formula	space group	experiment	functional	direction-averaged μe at 300 K [cm² V⁻¹ s⁻¹]	average in-plane electron mobility at 300 K (strain plane) [cm² V⁻¹ s⁻¹]	electron mobility μe normal to the strain plane at 300 K [cm² V⁻¹ s⁻¹]	isotropically averaged hole mobility (T = 300 K) [cm² V⁻¹ s⁻¹]	⟨μh⟩ in the strained plane (300 K) [cm² V⁻¹ s⁻¹]	hole mobility μ⊥ at 300 K (perpendicular to the strain plane) [cm² V⁻¹ s⁻¹]
cubic GaSb	-	electron mobility = 5000 cm²/(V s) (295 K), hole mobility = 1400 cm²/(V s) (sphalerite, 298 K)	PBEsol on HSE06 bands+SOC	34500	34500	34500	932.4	932.4	932.4
cubic ZrPtGe	#216	-	PBEsol on HSE06 bands+SOC	66.12	66.12	66.12	181.5	181.5	181.5